First-principles data

Compound & Symmetry & Functional & Shear modulus of elasticity [GPa] & Young's modulus E [GPa] & experiment \\
\hline
Sb2 Ti5 Zn1 & I4/mcm & r2SCAN & 71 & 180 & - \\
Mn2Ni & Pnma & r2SCAN & 58 & 149 & - \\
SnGe3Te4 & R3m & r2SCAN+rVV10 & 24 & 59 & SnGe3Te4 (alloy, R3m): shear modulus = 16.5 GPa (resonant ultrasound spectroscopy at room temperature), Young's modulus = 42.9 GPa (resonant ultrasound spectroscopy at room temperature) \\
As1 Bi1 Mn1 O5 & P-1 & r2SCAN+U & 31 & 81 & - \\